Simulation summary

Task: estimate the HSE result for cubic strontium fluoride (No. 225) (pressure: 4 GPa).
Answer: theoretical minimum direct band gap 9.236 eV

Task: estimate the vdW-DF-cx result for CaF2-type cobalt disilicide.
Answer: V/N 13 Å^3/atom
When it is measured, the volume is 12.87 Å³/atom (diffraction).

Q: What does vdW-DF2 give for matlockite (ClFPb) (No. 129)?
A: The lowest zone-centre optic mode frequency (negative when imaginary) is 43.29 cm^-1.

Task: estimate the r²SCAN result for Si3Sn (P-4m2) (-1.6% biaxial strain in the (001) plane).
Answer: lowest zone-centre optic mode frequency (negative when imaginary) 103.5 cm^-1

Task: estimate the optB86b-vdW result for orthorhombic B5P6Sc (No. 38) (in the AlB5P6 lattice).
Answer: mean density of states in a window of roughly ±0.4 eV centred on E_F 0.173 states/eV per atom

Task: estimate the DFT-LDA result for hexagonal O6SW (No. 191).
Answer: V/N 12 Å^3/atom

Task: estimate the MACE-MPA-0 (machine-learned potential) result for Ni6MoSi6 (P6/mmm) (-1.2% biaxial strain in the (0001) plane).
Answer: V/N 12 Å^3/atom

Q: What does PW91 give for a freestanding sheet of HfSSe?
A: The mean in-plane stiffness (2D Young's modulus) is 73.84 N/m.